Computed values

* tetragonal Cu4BN2Cl in P4/mmm, No. 123: vdW-DF-cx (remark: without LO-TO splitting) highest zone-center phonon 1341 cm⁻¹
* tetragonal GeSb2Se4 in I-4m2, No. 119: DFT-PBEsol (remark: without LO-TO splitting) highest zone-center phonon 139 cm⁻¹
* rhombohedral BiScSe2Te in R3m, No. 160: DFT (LDA) (remark: without LO-TO splitting) highest zone-center phonon 247 cm⁻¹
* TlGaTe2 in I4/mcm, -1.5% uniaxial strain along [001]: DFT-PBEsol (remark: without LO-TO splitting) highest zone-center phonon 223 cm⁻¹
* rhombohedral InGaAl2O6 in R3, No. 146: SevenNet-0 (machine-learned potential) (remark: without LO-TO splitting) highest zone-center phonon 662 cm⁻¹
* rutile TiO2, +0.5% biaxial strain in the (001) plane: r2SCAN+D3(BJ) (remark: without LO-TO splitting) highest zone-center phonon 812 cm⁻¹; vs observed: unstrained TiO2 (rutile, P42/mnm): highest zone-centre phonon 826 cm⁻¹ (Raman)
* rhombohedral Ga4Al3P3As4 in R3m, No. 160: PET-MAD-S 1.6 (machine-learned potential) (remark: without LO-TO splitting) highest zone-center phonon 443 cm⁻¹
* trigonal SnCSi in P3m1, No. 156: PET-MAD-S 1.6 (machine-learned potential) (remark: without LO-TO splitting) highest zone-center phonon 738 cm⁻¹
* cubic perovskite CaHfO3: DFT-r2SCAN (remark: without LO-TO splitting) highest zone-center phonon 636 cm⁻¹
* trigonal Pb2SbNbTe6 in P-3m1, No. 164: PET-OMat-S (machine-learned potential) (remark: without LO-TO splitting) highest zone-center phonon 149 cm⁻¹
* NiFePBr, ultrathin sheet, +1.6% uniaxial strain in its plane, at right angles to a shortest lattice vector: PET-OMat-S (machine-learned potential) (remark: without LO-TO splitting) highest zone-center phonon 381 cm⁻¹
* cubic ordered Sn0.5Ge0.5 in F-43m, No. 216: GFN1-xTB (tight binding) (remark: without LO-TO splitting) highest zone-center phonon 229 cm⁻¹
* cubic HfSiO4 in F-43m, No. 216, -3.6% uniaxial strain along [111], other dimensions held: DFT-PBEsol (remark: without LO-TO splitting) highest zone-center phonon 1129 cm⁻¹; vs observed: unstrained HfSiO4 (I41/amd): highest zone-centre phonon 1018 cm⁻¹ (Raman spectroscopy)
* trigonal Lu2ScMg9 in P-3m1, No. 164: PET-OMAD-S (machine-learned potential) (remark: without LO-TO splitting) highest zone-center phonon 242 cm⁻¹
* AuNi6Al in P4/mmm: PET-OMat-S (machine-learned potential) (remark: without LO-TO splitting) highest zone-center phonon 328 cm⁻¹
* Ga2PSb in P3m1, on the lattice of Al2PSb: PET-MAD-S 1.6 (machine-learned potential) (remark: without LO-TO splitting) highest zone-center phonon 336 cm⁻¹